{"formula": "Si5C4Ge", "sg": "P3m1", "case": "at 8 GPa", "xc": "MACE-MPA-0 (machine-learned potential)", "volume [Å³ per atom]": 11.6}
{"formula": "monoclinic Sn2Ge2SSe2Te", "sg": "No. 6", "case": "at 4.5 GPa", "xc": "rev-vdW-DF2", "volume [Å³ per atom]": 23.5}
{"formula": "cubic perovskite KNiF3", "sg": "Pm-3m", "xc": "DFT-PBE", "volume [Å³ per atom]": 13.3}
{"formula": "RuCo2NiSi8", "sg": "C2/m", "case": "at 12 GPa", "xc": "DFT-PBE", "volume [Å³ per atom]": 12.7}
{"formula": "rhombohedral MgGeO3 (magnesium metagermanate)", "sg": "No. 155", "case": "biaxially strained by +1.6% in the (11-20) plane", "xc": "DFT-PBE", "volume [Å³ per atom]": 10.2, "expt.": "unstrained MgGeO3 (C2/c): volume = 10.88 Å³/atom (293 K, diffraction)"}
{"formula": "InAlO3", "sg": "R3c", "case": "-1% uniaxial strain along [1-100]", "xc": "DFT-PBEsol", "volume [Å³ per atom]": 10.2}
{"formula": "PdAu4", "sg": "C2/m", "case": "+1.5% biaxial strain in the (010) plane", "xc": "EAM (force field)", "volume [Å³ per atom]": 16.7}
{"formula": "trigonal titanium platinum selenide (TiPtSe4)", "sg": "No. 164", "xc": "rev-vdW-DF2", "volume [Å³ per atom]": 21.5}
{"formula": "monoclinic ordered Sc0.875Al0.125N", "sg": "No. 12", "case": "uniaxial strain ∥ [010]: +0.5%", "xc": "DFT-PBEsol", "volume [Å³ per atom]": 10.9}
{"formula": "monoclinic HfSnSi2O8", "sg": "No. 3", "xc": "DFT-PBE", "volume [Å³ per atom]": 11.3}
{"formula": "monoclinic zirconium titanium tin telluride (ZrTi2SnTe8)", "sg": "No. 12", "case": "uniaxial strain ∥ [010]: -0.75%", "xc": "PBE+D3(BJ)", "volume [Å³ per atom]": 28.0}
{"formula": "L10 AgAu", "case": "uniaxial strain ∥ [100]: -1%", "xc": "DFT-PBEsol", "volume [Å³ per atom]": 16.9}
{"formula": "CsMgBr3", "sg": "P63/mmc", "xc": "DFT (r2SCAN)", "volume [Å³ per atom]": 33.3}
{"formula": "NbZrGe2O8", "sg": "I-4m2", "xc": "DFT-PBEsol", "volume [Å³ per atom]": 11.5}
{"formula": "Cs2SnCdI6", "sg": "P4/m", "case": "-0.75% biaxial strain in the (100) plane", "xc": "SevenNet-0 (machine-learned potential)", "volume [Å³ per atom]": 46.2}
{"formula": "monoclinic intermetallic MnFeCo2Ni4", "sg": "No. 12", "case": "uniaxial strain ∥ [001]: -3.6%", "xc": "PET-OMat-S (machine-learned potential)", "volume [Å³ per atom]": 10.9}
{"formula": "Zn5S2Se3", "sg": "I-4m2", "case": "+0.5% biaxial strain in the (100) plane", "xc": "PET-OMAD-S (machine-learned potential)", "volume [Å³ per atom]": 21.2}
{"formula": "K2BrCl", "sg": "P4/mmm", "xc": "optB88-vdW", "volume [Å³ per atom]": 28.6}
{"formula": "tetragonal CrBr2 (chromium(II) bromide)", "sg": "No. 136", "xc": "vdW-DF-C09", "volume [Å³ per atom]": 24.5}
{"formula": "orthorhombic Sb2Se3 (antimony triselenide)", "sg": "No. 62", "case": "biaxially strained by +0.75% in the (100) plane", "xc": "PET-MAD-S 1.6+D3(BJ) (machine-learned potential)", "volume [Å³ per atom]": 28.1, "expt.": "unstrained Sb2Se3 (Pnma): volume = 27.09 Å³/atom (diffraction)"}
{"formula": "trigonal BeCdNCl", "sg": "No. 156", "case": "at 5 GPa", "xc": "PET-OMAD-S (machine-learned potential)", "volume [Å³ per atom]": 15.7}
{"formula": "orthorhombic ZrSiO4 (zirconium silicate)", "sg": "No. 44", "xc": "MACE-MPA-0+D3(BJ) (machine-learned potential)", "volume [Å³ per atom]": 24.5, "expt.": "ZrSiO4 (I41/amd): volume = 10.99 Å³/atom (diffraction)"}
{"formula": "AuBi2Sb2", "sg": "Aea2", "xc": "MACE-MPA-0 (machine-learned potential)", "volume [Å³ per atom]": 28.8}
{"formula": "LaScAl2O6", "sg": "P4/mmm", "xc": "SevenNet-l3i5 (machine-learned potential)", "volume [Å³ per atom]": 10.4}